First-principles data

[PBE] Sc₂InBN₄ (Cmmm): softest optical mode frequency at q = 0 (negative if unstable) = -630.6 cm⁻¹
[PBE] GeSiO₄ (Cmmm), uniaxially strained by +2.4% along [100], zero transverse strain: softest optical mode frequency at q = 0 (negative if unstable) = 192.6 cm⁻¹, mean high-frequency relative permittivity = 4.000
[PET-OMat-S (machine-learned potential)] MgZnO2 (P3m1), +2% biaxial strain in the (0001) plane, other dimensions held: softest optical mode frequency at q = 0 (negative if unstable) = 137.6 cm⁻¹
[PBE] cubic perovskite rubidium zinc fluoride (Pm-3m): softest optical mode frequency at q = 0 (negative if unstable) = 111.8 cm⁻¹, mean high-frequency relative permittivity = 2.480, direction-averaged n(0) = 1.575, birefringence n_∥ − n_⊥ relative to the optic axis = 0.000; vs measured: refractive index 1.508 (powder, at 589 nm, grain immersion)
[SevenNet-l3i5 (machine-learned potential)] TiScO3 (R3c): softest optical mode frequency at q = 0 (negative if unstable) = 165.0 cm⁻¹
[PET-OMat-S (machine-learned potential)] intermetallic IrNi₂Cu₂ (R-3m): softest optical mode frequency at q = 0 (negative if unstable) = 70.69 cm⁻¹
[MACE-MPA-0 (machine-learned potential)] famatinite Ga₃AlAs₄, ε_[100] = +2%, uniaxial: softest optical mode frequency at q = 0 (negative if unstable) = 84.69 cm⁻¹
[r2SCAN] SnGe (P63/mmc): softest optical mode frequency at q = 0 (negative if unstable) = 64.98 cm⁻¹
[PET-OMAD-S (machine-learned potential)] HfSiC₂ (P6₃mc): softest optical mode frequency at q = 0 (negative if unstable) = 44.47 cm⁻¹
[SevenNet-0 (machine-learned potential)] HgBe₇S₆Te₂ (P3m1): softest optical mode frequency at q = 0 (negative if unstable) = 25.10 cm⁻¹
[PET-OMAD-S (machine-learned potential)] cadmium zinc telluride CdZnTe₂ (P3m1), under biaxial strain of +3% in the (0001) plane: softest optical mode frequency at q = 0 (negative if unstable) = 34.67 cm⁻¹
[PBE+D3(BJ)] InTe (P63/mmc), +0.8% uniaxial strain along [11-20]: softest optical mode frequency at q = 0 (negative if unstable) = 16.79 cm⁻¹
[optB88-vdW] lanthanum boride LaB₂ (P6/mmm): softest optical mode frequency at q = 0 (negative if unstable) = 272.9 cm⁻¹
[MACE-MPA-0 (machine-learned potential)] Ta₂Ti₂CN (Pm): softest optical mode frequency at q = 0 (negative if unstable) = 73.63 cm⁻¹
[PET-OMat-S (machine-learned potential)] SrTaO₂Se (P4/mmm): softest optical mode frequency at q = 0 (negative if unstable) = -115.9 cm⁻¹
[PBE+D3] gallium aluminum nitride GaAlN₂ (P3m1), under biaxial strain of -1% in the (11-20) plane: softest optical mode frequency at q = 0 (negative if unstable) = 195.4 cm⁻¹
[PET-MAD-S 1.6+D3(BJ) (machine-learned potential)] 1T-hafnium disulfide, under biaxial strain of -1% in the (0001) plane: softest optical mode frequency at q = 0 (negative if unstable) = 171.4 cm⁻¹
[r2SCAN] CuAu-I-type Ga₂SbAs: softest optical mode frequency at q = 0 (negative if unstable) = 60.83 cm⁻¹
[MACE-MPA-0 (machine-learned potential)] sodium magnesium gallium oxide NaMgGaO₃ (C2/c): softest optical mode frequency at q = 0 (negative if unstable) = -102.0 cm⁻¹
[PET-OMAD-S (machine-learned potential)] InAu3Se2 (Pmmm) (remark: doubtful: it relaxed to a cell whose proportions differ from the given one's by over 8%): softest optical mode frequency at q = 0 (negative if unstable) = -161.5 cm⁻¹
[PBEsol] hafnium tin oxide HfSnO₄ (Cmmm), ε_[100] = +2.4%, uniaxial: softest optical mode frequency at q = 0 (negative if unstable) = 116.2 cm⁻¹
[PBE+D4] B₂AsSb (P-4m2): softest optical mode frequency at q = 0 (negative if unstable) = 156.6 cm⁻¹
[r2SCAN] wurtzite AlN (P63mc): softest optical mode frequency at q = 0 (negative if unstable) = 250.4 cm⁻¹
[SevenNet-0 (machine-learned potential)] TaSTe, 2D sheet: softest optical mode frequency at q = 0 (negative if unstable) = 73.81 cm⁻¹
[PBEsol] intermetallic WNb₃ (P4/mmm), under biaxial strain of -0.8% in the (100) plane: softest optical mode frequency at q = 0 (negative if unstable) = 148.7 cm⁻¹
[MACE-MPA-0 (machine-learned potential)] FeCo7 (Cmm2): softest optical mode frequency at q = 0 (negative if unstable) = 110.3 cm⁻¹
[SevenNet-l3i5 (machine-learned potential)] ruthenium platinum nickel silicide RuPtNi₂Si₄ (Pm): softest optical mode frequency at q = 0 (negative if unstable) = 89.83 cm⁻¹
[MACE-MPA-0 (machine-learned potential)] KInOSe (Pmm2): softest optical mode frequency at q = 0 (negative if unstable) = 31.08 cm⁻¹
[PET-OMat-S (machine-learned potential)] LaIrSi3 (I4mm), -1% biaxial strain in the (001) plane: softest optical mode frequency at q = 0 (negative if unstable) = 114.5 cm⁻¹
[PET-OMat-S (machine-learned potential)] GeSi₅ (Imm2), under an applied pressure of 2 GPa: softest optical mode frequency at q = 0 (negative if unstable) = 119.3 cm⁻¹
[PBE+D3(BJ)] WMoS₃Se (P3m1), under biaxial strain of +1.5% in the (0001) plane: softest optical mode frequency at q = 0 (negative if unstable) = 29.79 cm⁻¹, mean high-frequency relative permittivity = 12.79, direction-averaged n(0) = 3.577
[PBE] TiNiAl2 (I4/mmm), +4.5% uniaxial strain along [001], other dimensions held: softest optical mode frequency at q = 0 (negative if unstable) = 119.5 cm⁻¹